compound  space group  system  experimental value  theory  remark  result
Fe₂O₄B warwickite  P2₁/c, monoclinic  -  -  r²SCAN+U  -  site magnetic moment (max.) 3.95 Bohr magnetons; magnetization 0.00 T; ferromagnetic stabilization energy relative to the lowest competing magnetic order -45 meV per magnetic atom
BaGdFe4O7  P21  -  -  r²SCAN+U  -  E_form -2.20 eV per atom
NbI₂Br₂  Immm, orthorhombic  temperature: 900, carriers: holes, doping: 19  -  phonons at Γ and the response to a field (r²SCAN+rVV10)  -  static dielectric constant used in AMSET 8.7; polar phonon effective energy ħω_eff 20 meV
ordered In₀.₈₇₅Al₀.₁₂₅Sb  F4̄3m, cubic  -  -  TASK  -  calculated energy band gap 0.72 eV
Gd4TiO4Se4  C2/m  -  -  r2SCAN  the magnetic order is undecided  net magnetic moment μ 0.00 μ_B/atom
GeSiTe3  P21/c  (100) surface  -  r²SCAN+D4  -  specific surface energy 0.13 J/m2
Bi4Ge3O12  I-43d  temperature: 300  thermal conductivity 2.59 W/(m K) (eulytine, single crystal, 300 K)  Boltzmann equation in the hybrid HSE06  -  average κ_L at 300 K (HSE06, BTE) 2.16 W/(m K); smallest principal value of the HSE06 BTE lattice thermal conductivity tensor at 300 K 2.16 W/(m K); ratio of κ_L along the most conductive direction to that along the least conductive at 300 K (Boltzmann transport, HSE06) 1.00; HSE06-BTE average phonon linewidth normalized by frequency at 300 K 2.46 %; wave-like tunneling fraction of κ_L at 300 K from the Boltzmann transport equation with HSE06 18.06 %
Ba₃P₁₄  P2₁/c, monoclinic  -  -  r2SCAN  -  K_0 23 GPa
Cu₂SiTe₃  Cc, monoclinic  -  -  r2SCAN  -  high-frequency dielectric constant ε_∞ (r2SCAN) 14.43
Li5VSi2O8  C2  -  -  r²SCAN+U  -  average volume per atom 10.5 Å³/atom
BaSb2O6  P-31m  (10-12) surface  -  r2SCAN  -  specific surface energy 0.88 J/m2
Th₂AsON  P3m1, trigonal  -  -  r2SCAN  -  calculated energy band gap 1.18 eV
aluminum monotelluride (AlTe)  R3̄m, rhombohedral  -  -  r2SCAN  -  electron effective mass m* 0.38 m0
CuNa₃Te₂  Pnma, orthorhombic  -  -  AMSET without the carriers' screening of phonons (r²SCAN's bands fitted to HSE06's, with spin-orbit coupling)  -  fraction of hole scattering due to polar phonons in the pure crystal at 600 K 89 %; AMSET peak σS² along the most favorable axis divided by σS² along the least favorable axis at equal p-type doping and 600 K 224.2; p-type PF_max (AMSET, best axis, 600 K) 27.6 μW/(cm K²); σ (p = 10¹⁹ cm⁻³, 600 K, AMSET) 9 S/cm; hole mobility at p = 10¹⁹ cm⁻³ and 600 K (AMSET) 6 cm²/Vs
Ge₂Te₃  C2/c, monoclinic  -  -  r2SCAN  -  net magnetic moment μ 0.00 μ_B/atom
α-Zn2V2O7  C2/c  -  -  HSE06  -  calculated smallest direct band-gap energy E_g,dir 4.10 eV
FeB-type zirconium monogermanide  -  -  -  r2SCAN  -  product λ⟨ω²⟩ of EPC constant and mean square phonon frequency 60.1 meV²; ω_log (r2SCAN, with any SOC correction) 18.8 meV
In₂Te  P3̄m1, trigonal  (0001) facet  -  r²SCAN+rVV10  -  specific surface energy 0.46 J/m2
AlMnSmO₅  Pbam, orthorhombic  -  -  r²SCAN+U  -  average volume per atom 10.9 Å³/atom
TiAlCsO₄  Imm2, orthorhombic  -  -  MPB, on r²SCAN with the gap of HSE06  -  short-wavelength limit of anomalous group-velocity dispersion in a waveguide 726 nm
MoTm₂O₆  C2/c, monoclinic  -  -  HSE06  4f levels left out  calculated energy band gap 3.52 eV
Na₃BP₂  P2₁/c, monoclinic  compare: mixture  volume 23.12 Å³/atom (diffraction)  PBEsol  -  V_PBEsol 22.51 Å³/atom; E_f (PBEsol) -0.292 eV per atom
CrNbO4  C2/m  -  -  Boltzmann equation in r²SCAN+U  without scattering by spins  r2SCAN+U Boltzmann-transport phonon thermal conductivity anisotropy factor (highest/lowest direction) at T = 300 K 1.75; lattice thermal conductivity along the least conductive direction at 300 K (BTE, r2SCAN+U) 11.99 W/(m K); isotropically averaged lattice contribution to the thermal conductivity at 300 K (DFT+U, r2SCAN functional) 15.59 W/(m K)
Sc2MgGe2  P4/mbm  -  -  r2SCAN  -  crystallographic density D_x 4.47 g/cm³; decomposition energy ΔE_d (compound minus competing phases) -15 meV atom⁻¹; atomisation energy per atom 4.27 eV per atom; DOS at the Fermi level 0.28 per eV per atom